DFT results

PET-OMat-S (machine-learned potential) gives AgCo7 (space group Fmm2, No. 42) a mean atomic volume of 11.7 Å3/atom.

PET-MAD-S 1.6+D3(BJ) (machine-learned potential) predicts that MgHgCdS3 (space group P3m1) has a mean atomic volume of 24.3 Å3/atom.

PET-MAD-S 1.6 (machine-learned potential) gives SSnSr3 (space group Pm-3m, No. 221) a mean atomic volume of 36.3 Å3/atom.

r2SCAN+D3(BJ) predicts that TiSeS (space group P-4m2) has a mean atomic volume of 25.7 Å3/atom.

rVV10 predicts that C6H10N22O4 (space group P-1) (at 1.5 GPa) has a mean atomic volume of 9.1 Å3/atom. Experimentally, C6H10N22O4 (P-1) at ambient pressure has a volume of 10.11 Å³/atom (173 K, diffraction).

rigid-ion Morse (force field) predicts that BaCaO4Sn (space group Cmc21, No. 36) has a mean atomic volume of 15.1 Å3/atom.

r2SCAN meta-GGA predicts that TaW4MoN6 (space group P-6m2) has a mean atomic volume of 10.3 Å3/atom.

r2SCAN meta-GGA predicts that B3CNi8 (space group P422, No. 89) (+2.4% biaxial strain parallel to (110)) has a mean atomic volume of 8.7 Å3/atom.

r2SCAN meta-GGA predicts that hemusite (Cu6MoS8Sn) (at 6 gigapascals) has a mean atomic volume of 18.2 Å3/atom.

PET-MAD-S 1.6 (machine-learned potential) gives Ag2CuIn2 (space group C2/m, No. 12) (+1.5% biaxial strain parallel to (010)) a mean atomic volume of 18.8 Å3/atom.

PET-OMat-S (machine-learned potential) gives ZrAl3-type Pd3In (space group I4/mmm) (-1% biaxial strain in the (001) plane) a mean atomic volume of 16.3 Å3/atom.

PET-OMat-S (machine-learned potential) predicts that SSc6Te2 (space group C2/m, No. 12) has a mean atomic volume of 22.3 Å3/atom.